First-principles data

- triclinic Mg$_2$CuAs$_2$O$_8$ (P$\bar{1}$): DFT-PBEsol (remark: doubtful) hole mass (harmonic mean over directions) 3.559 m_e
- Fe2PtNiN (P4/mmm), external pressure of 15 GPa: DFT-PBEsol density of states within about 0.2 eV of the Fermi level 0.849 states/eV per atom, spin polarisation near the Fermi level -54.67 %, largest spin moment on one atom 2.444 μB, magnetocrystalline anisotropy (positive for an easy axis) 0.365 meV/atom, magnetocrystalline anisotropy per volume (positive for an easy axis) 5.664 MJ/m³, orbital moment of the most magnetic element 0.029 μB
- orthorhombic V$_2$C (Pnma): SevenNet-l3i5 (machine-learned potential) lowest optical phonon at the zone centre (negative if imaginary) 94.05 cm⁻¹
- hexagonal Zr$_3$S (P6$_3$22): DFT-HSE06 calculated band gap 0.0 eV
- trigonal ZrTiSe$_2$Te$_2$ (P3m1): TM (remark: doubtful: it includes the strain energy of another functional's geometry) formation energy -1.1 eV per atom
- monoclinic Sc$_2$Ge$_2$O$_7$ (C2/m), on the lattice of Sc2Si2O7: DFT-r2SCAN mean distance to the nearest neighbour 1.777 Å, mean distance from the Ge site to its 4 nearest neighbours 1.721 Å
- hexagonal ordered Ta$_{0.5}$Nb$_{0.5}$Ir$_3$ (P$\bar{6}$m2), +1.5% biaxial strain in the (0001) plane: DFT-PBEsol calculated band gap 0.0 eV
- rhombohedral MgCoNi$_3$O$_8$ (R$\bar{3}$m), -1.5% biaxial strain in the (11-20) plane: DFT-r2SCAN volume 10 Å³ per atom
- tetragonal CSi$_7$ (P$\bar{4}$m2), +1.5% uniaxial strain along [110]: DFT-PBEsol volume 17 Å³ per atom
- tetragonal Sr$_3$Mo$_2$Se$_7$ (I4/mmm): TPSS net magnetic moment 0.3 μB per atom
- chalcostibite CuSbS2 (Pnma): rev-vdW-DF2 calculated smallest direct gap 0.923 eV [measured: smallest direct gap 1.45 eV (powder, diffuse reflectance)]
- cubic CoPd (Pm$\bar{3}$m): GW (G₀W₀@PBE) density of states within about 0.2 eV of the Fermi level 1.778 states/eV per atom, spin polarisation near the Fermi level -84.25 %
- monoclinic Ba$_4$RuAu (C2/m): DFT-r2SCAN elastic Debye temperature 95.50 K
- SnSi4C (Imm2), -1.2% biaxial strain in the (001) plane: DFT-PBEsol density of states within about 0.2 eV of the Fermi level 0.243 states/eV per atom, energy relative to the unstrained cell 2.653 meV/atom, mean in-plane stress, positive in tension -1.944 GPa
- monoclinic RbNaAg$_2$Se$_2$ (C2/m): PET-OMat-S (machine-learned potential) bulk modulus 7 GPa
- cubic Ca$_2$TiSnO$_6$ (Fm$\bar{3}$m): PBEsol+U calculated band gap 3.5 eV
- orthorhombic GaOBr (Pmmn): rVV10 (remark: doubtful) hole mass (harmonic mean over directions) 1.276 m_e
- monoclinic C$_{18}$H$_{10}$Cl$_2$O$_2$Te$_2$ (P2$_1$/c): rVV10 volume 12 Å³ per atom
- cubic MgTi$_2$O$_4$ (Fd$\bar{3}$m), -1.2% uniaxial strain along [111]: DFT-r2SCAN volume 11 Å³ per atom
- CePt (Cmcm), +2.4% uniaxial strain along [100]: DFT-r2SCAN density of states within about 0.2 eV of the Fermi level 2.733 states/eV per atom, mean Fermi velocity 1.413 10⁵ m/s, spin polarisation near the Fermi level 69.56 %, largest spin moment on one atom 0.704 μB
- orthorhombic Y$_2$Fe$_2$In (Cmmm), +1.6% biaxial strain in the (010) plane: DFT-r2SCAN longest distance from Fe to its first shell of neighbours 2.112 Å, strain normal to the (010) plane -1.596 %
- CeAuOS (Cmme), +3.6% shear strain between [010] and [001]: DFT-PBEsol (remark: doubtful) density of states within about 0.2 eV of the Fermi level 1.748 states/eV per atom
- KRb3Li4Te4 (P-1): PET-OMat-S+D3(BJ) (machine-learned potential) transverse speed of sound in a polycrystal 1.796 km/s, elastic Debye temperature 190.7 K
- AuIn2 (Fm-3m): r2SCAN+SOC density of states within about 0.2 eV of the Fermi level 0.327 states/eV per atom, mean Fermi velocity 11.52 10⁵ m/s